We ran HSE on HgSe<sub>4</sub>SiTl<sub>2</sub> (I-42m, #121) (+3.6% shear strain between [110] and [001]) (remark: without LO-TO splitting) and found that its highest zone-center phonon is 409 cm⁻¹.

When MoCl6 (P-31m) (at 1.5 GPa) is calculated with PET-OMAD-S+D3(BJ) (machine-learned potential) (remark: without LO-TO splitting), the highest zone-center phonon is 399 cm⁻¹.

When matlockite-type BaFCl (P4/nmm) (+3.6% shear strain between [001] and [110]) is calculated with vdW-DF-cx (remark: doubtful: differences from other cells or methods may come from unequal k-meshes, smearings or other settings; without LO-TO splitting), the highest zone-center phonon is 298 cm⁻¹.

We ran GGA-PBEsol on Co<sub>2</sub>NbRu<sub>4</sub>Ta (I4/mmm, #139) (remark: without LO-TO splitting) and found that its highest zone-center phonon is 251 cm⁻¹.

We ran GGA-PBEsol on Ba<sub>2</sub>FInO<sub>3</sub> (P4/nmm, #129) (+1% biaxial strain in the (001) plane) (remark: without LO-TO splitting) and found that its highest zone-center phonon is 562 cm⁻¹.

When B19 MoRh (Pmma, #51) is calculated with GGA-PBEsol (remark: without LO-TO splitting), the highest zone-center phonon is 225 cm⁻¹.

We ran GGA-PBEsol on BGaP<sub>2</sub> (P-4m2, #115) (-1% uniaxial strain along [001]) (remark: without LO-TO splitting) and found that its highest zone-center phonon is 678 cm⁻¹.

We ran PET-OMat-S (machine-learned potential) on CdZnSn2Sb4 (I-4) (at 4.5 GPa) (remark: without LO-TO splitting) and found that its highest zone-center phonon is 209 cm⁻¹.

We ran PET-OMat-S (machine-learned potential) on B2 MnPd (remark: not the ground state; without LO-TO splitting) and found that its highest zone-center phonon is 194 cm⁻¹.

We ran PET-OMAD-S (machine-learned potential) on Ag<sub>5</sub>Sr (F-43m, #216) (remark: without LO-TO splitting) and found that its highest zone-center phonon is 226 cm⁻¹.

When L12 Au<sub>3</sub>Cu (+2% biaxial strain in the (110) plane) is calculated with EAM (force field) (remark: without LO-TO splitting), the highest zone-center phonon is 176 cm⁻¹.

When B<sub>6</sub>PSb<sub>5</sub> (P31m, #157) (+4.5% shear strain between [11-20] and [0001]) is calculated with r2SCAN+D3(BJ)-ATM (remark: without LO-TO splitting), the highest zone-center phonon is 704 cm⁻¹.

We ran GGA-PBEsol on Ca<sub>2</sub>SnTe<sub>3</sub> (Immm, #71) (+2% uniaxial strain along [010]) (remark: without LO-TO splitting) and found that its highest zone-center phonon is 182 cm⁻¹.

We ran DFT-LDA on O<sub>3</sub>SbY (R3m, #160) (at 1.5 GPa) (remark: without LO-TO splitting) and found that its highest zone-center phonon is 682 cm⁻¹.

We ran r2SCAN+D3(BJ) on H2SeCl (P1) (at 2 GPa) (remark: without LO-TO splitting) and found that its highest zone-center phonon is 2358 cm⁻¹.

We ran r²SCAN on spinel MgO<sub>4</sub>V<sub>2</sub> (Fd-3m, #227) (remark: not the ground state; doubtful: the result may have an error that comes from the set-up or the analysis; without LO-TO splitting) and found that its highest zone-center phonon is 685 cm⁻¹.

We ran r²SCAN on Mo<sub>4</sub>Ti (R-3m, #166) (on the lattice of CrMo4) (remark: without LO-TO splitting) and found that its highest zone-center phonon is 305 cm⁻¹.

We ran HSE on NiSi2 (Fm-3m) (+1% biaxial strain in the (001) plane) (remark: without LO-TO splitting) and found that its highest zone-center phonon is 352 cm⁻¹.

We ran PET-OMAD-S (machine-learned potential) on wurtzite GaSb (remark: without LO-TO splitting) and found that its highest zone-center phonon is 214 cm⁻¹. Experiment gives GaSb (zinc blende, F-43m) a highest zone-centre phonon of 225.6 cm⁻¹ (Raman scattering).

We ran SevenNet-0 (machine-learned potential) on D022 MoNi<sub>3</sub> (remark: without LO-TO splitting) and found that its highest zone-center phonon is 239 cm⁻¹.

When TiHg (Pmma) is calculated with GGA-PBEsol (remark: without LO-TO splitting), the highest zone-center phonon is 229 cm⁻¹.

We ran GGA-PBEsol on CrIr<sub>5</sub> (Cmmm, #65) (remark: without LO-TO splitting) and found that its highest zone-center phonon is 251 cm⁻¹.

When CdCu<sub>2</sub>S<sub>4</sub>Ti (I-42m, #121) (-1.5% uniaxial strain along [100], other dimensions held) is calculated with GGA-PBEsol (remark: without LO-TO splitting), the highest zone-center phonon is 422 cm⁻¹.

When Co4Ga3Ge (P4/mmm) (+0.5% uniaxial strain along [110]) is calculated with r²SCAN (remark: without LO-TO splitting), the highest zone-center phonon is 251 cm⁻¹.

When GeN<sub>2</sub>OTi (Cc, #9) is calculated with CAM-B3LYP+SOC (remark: without LO-TO splitting), the highest zone-center phonon is 929 cm⁻¹.

We ran HSE on TaIrGe (F-43m) (remark: without LO-TO splitting) and found that its highest zone-center phonon is 215 cm⁻¹.

When TaCr2 (Fd-3m) is calculated with PET-OMat-S (machine-learned potential) (remark: without LO-TO splitting), the highest zone-center phonon is 405 cm⁻¹.

We ran HSE on Nb<sub>2</sub>Pd (I4/mcm, #140) (-1.6% biaxial strain in the (001) plane) (remark: without LO-TO splitting) and found that its highest zone-center phonon is 305 cm⁻¹.

When stannite Cu2HgSnSe4 (I-42m) (+1.5% shear strain between [001] and [110]) is calculated with PET-MAD-S 1.6+D3(BJ) (machine-learned potential) (remark: without LO-TO splitting), the highest zone-center phonon is 226 cm⁻¹.

We ran r²SCAN on Mg4SnSe5 (Immm) (remark: without LO-TO splitting) and found that its highest zone-center phonon is 283 cm⁻¹.

We ran r²SCAN on WO3 (Pm-3m) (+2.25% shear strain between [001] and [110]) (remark: without LO-TO splitting) and found that its highest zone-center phonon is 591 cm⁻¹.

We ran GGA-PBEsol on Hg3Mg2Se5 (R3m) (remark: without LO-TO splitting) and found that its highest zone-center phonon is 295 cm⁻¹.